Q: What does optB88-vdW give for Cr3Si-type Nb3Sb (remark: doubtful: the average over energy may be far from the value at the Fermi level itself, and can even change the other way)?
A: The mean density of states in a window of roughly ±0.4 eV centred on EF is 0.768 states/eV per atom.

Q: What does r2SCAN give for Si6C (I-4m2)?
A: The mean density of states in a window of roughly ±0.4 eV centred on EF is 0.036 states/eV per atom.

Q: What does SCAN give for Si substituting for Al in Pt2CuAl (P4/mmm) (25% Si)?
A: The mean density of states in a window of roughly ±0.4 eV centred on EF is 0.219 states/eV per atom.

Task: estimate the r2SCAN+SOC result for Cd_Mg in BiAuMgTe3 (P2_1/m, no. 11) (sublattice concentration 1/4).
Answer: mean density of states in a window of roughly ±0.4 eV centred on EF 0.232 states/eV per atom

Task: estimate the r2SCAN result for Li substituting for Ag (10-fold site) in Ag3Te2 (P2) (1 in 18).
Answer: mean density of states in a window of roughly ±0.4 eV centred on EF 0.472 states/eV per atom

Task: estimate the r2SCAN result for a neutral Ni vacancy in NbNiSn (P63/mmc) (36-atom cell).
Answer: mean density of states in a window of roughly ±0.4 eV centred on EF 0.792 states/eV per atom

Task: estimate the r2SCAN-L result for Pt2Hf2Se5Te3 (Pm, no. 6).
Answer: mean density of states in a window of roughly ±0.4 eV centred on EF 0.215 states/eV per atom

Q: What does PBEsol give for InAg3LiBa2Ge3 (P-4m2, no. 115)?
A: The mean density of states in a window of roughly ±0.4 eV centred on EF is 0.520 states/eV per atom and the formation energy referenced to the P-4m2 phases of Ba2LiAg3In4 and Ba2LiAg3Ge4 is -12.20 meV/atom.

Q: What does HISS give for Hf2GeSb (R3m, no. 160)?
A: The mean density of states in a window of roughly ±0.4 eV centred on EF is 0.391 states/eV per atom.

Q: What does LDA give for As substituting for N in Hf2InN (R-3m) (1 in 7)?
A: The mean density of states in a window of roughly ±0.4 eV centred on EF is 0.386 states/eV per atom.

Task: estimate the HSE06 result for Ta_Ti in GaNb6Ti (Amm2, no. 38) (sublattice concentration 1/4).
Answer: mean density of states in a window of roughly ±0.4 eV centred on EF 0.808 states/eV per atom

Q: What does r2SCAN+rVV10 give for In substituting for Ag in Au2Ag (Fddd) (1 in 8)?
A: The mean density of states in a window of roughly ±0.4 eV centred on EF is 0.266 states/eV per atom.

Q: What does rVV10 give for Sn2VMoS8 (P3m1, no. 156)?
A: The mean density of states in a window of roughly ±0.4 eV centred on EF is 0.268 states/eV per atom and the largest atomic spin magnetic moment is 1.024 Bohr magnetons.

Task: estimate the PBEsol result for neutral Sb_Cu in CuSc4C2Sb (P-6m2, no. 187) (32-atom simulation cell).
Answer: mean density of states in a window of roughly ±0.4 eV centred on EF 0.439 states/eV per atom

Q: What does r2SCAN+rVV10+SOC give for La_W in WC-type tungsten mononitride (dopant: La, 25%)?
A: The mean density of states in a window of roughly ±0.4 eV centred on EF is 0.310 states/eV per atom.

Q: What does SOGGA11 give for Ni4CoFe5 (P4/mmm, no. 123)?
A: The mean density of states in a window of roughly ±0.4 eV centred on EF is 1.188 states/eV per atom, the near-EF spin polarization is -3.88 % and the largest atomic spin magnetic moment is 2.414 Bohr magnetons.

Task: estimate the HSE12 result for neutral Al_Ca in Al4Ga3MgCa2 (P-4m2, no. 115) (30-atom simulation cell).
Answer: mean density of states in a window of roughly ±0.4 eV centred on EF 0.225 states/eV per atom

Task: estimate the r2SCAN result for U3Ru2NiAl3 (P31m).
Answer: mean density of states in a window of roughly ±0.4 eV centred on EF 1.073 states/eV per atom, near-EF spin polarization 46.03 % and largest atomic spin magnetic moment 1.833 Bohr magnetons

Task: estimate the PBEsol result for neutral Vac_Cu (next to 3 Ga and 6 La) in GaCuLa (P31m, no. 157) (27-atom simulation cell).
Answer: mean density of states in a window of roughly ±0.4 eV centred on EF 0.600 states/eV per atom

Task: estimate the MS0 result for a neutral Ru-on-Rh antisite (site 1 of 2) in RuRh3 (I4/mmm) (32-atom cell).
Answer: mean density of states in a window of roughly ±0.4 eV centred on EF 1.098 states/eV per atom

Task: estimate the r2SCAN+D4 result for neutral Ga_Al (next to 7 Al and 5 Ga) in Al7Ga5 (C2/m, no. 12) (36-atom simulation cell).
Answer: mean density of states in a window of roughly ±0.4 eV centred on EF 0.396 states/eV per atom

Task: estimate the OFR2 result for Al3MoTi4 (Cm, no. 8).
Answer: mean density of states in a window of roughly ±0.4 eV centred on EF 0.826 states/eV per atom

Q: What does r2SCAN give for Fe substituting for Ni (site 3 of 4) in Ti2MoNi9 (P4/mmm) (1 in 36)?
A: The mean density of states in a window of roughly ±0.4 eV centred on EF is 0.932 states/eV per atom.

Q: What does HSE06 give for neutral In_Ag in In2Ag (Fm-3m, no. 225) (24-atom simulation cell) (remark: doubtful)?
A: The mean density of states in a window of roughly ±0.4 eV centred on EF is 0.347 states/eV per atom.

Q: What does HSE03 give for rock-salt chromium nitride (Fm-3m, no. 225) (remark: not the ground state)?
A: The mean density of states in a window of roughly ±0.4 eV centred on EF is 0.076 states/eV per atom, the near-EF spin polarization is 85.17 % and the largest atomic spin magnetic moment is 2.682 Bohr magnetons.
Experimentally, it has an ordered moment of 2.4 μB (for Cr, in the orthorhombic phase below the Néel point, by neutron diffraction).

Q: What does HSE06 give for a neutral Ti vacancy (14-fold site) in Ti3RuPd4 (P4/mmm) (32-atom cell)?
A: The mean density of states in a window of roughly ±0.4 eV centred on EF is 0.408 states/eV per atom.

Q: What does r2SCAN give for In3Pt2 (P-3m1, no. 164)?
A: The mean density of states in a window of roughly ±0.4 eV centred on EF is 0.245 states/eV per atom.

Task: estimate the rev-vdW-DF2 result for Bi_Pt in fcc platinum (sublattice concentration 1/27).
Answer: mean density of states in a window of roughly ±0.4 eV centred on EF 1.402 states/eV per atom

Task: estimate the r2SCAN result for a neutral Ni interstitial in NiNb2S6 (C2/m) (27-atom cell).
Answer: mean density of states in a window of roughly ±0.4 eV centred on EF 0.214 states/eV per atom, near-EF spin polarization -13.08 %, net spin magnetisation per cell 1.207 Bohr magnetons and largest atomic spin magnetic moment 1.122 Bohr magnetons

Task: estimate the r2SCAN result for neutral Vac_Ti in Ti3HfC2 (P-3m1, no. 164) (36-atom simulation cell).
Answer: mean density of states in a window of roughly ±0.4 eV centred on EF 0.719 states/eV per atom

Q: What does HISS give for Pt_Nb (12-fold site) in Nb5Se4 (I4/m, no. 87) (dopant: Pt, 10%)?
A: The mean density of states in a window of roughly ±0.4 eV centred on EF is 0.352 states/eV per atom.

Q: What does r2SCAN give for neutral Hf_Ti in Ti2NbHfO8 (Immm, no. 71) (36-atom simulation cell)?
A: The mean density of states in a window of roughly ±0.4 eV centred on EF is 0.280 states/eV per atom, the near-EF spin polarization is 64.66 %, the net spin magnetisation per cell is 2.991 Bohr magnetons and the largest atomic spin magnetic moment is 0.380 Bohr magnetons.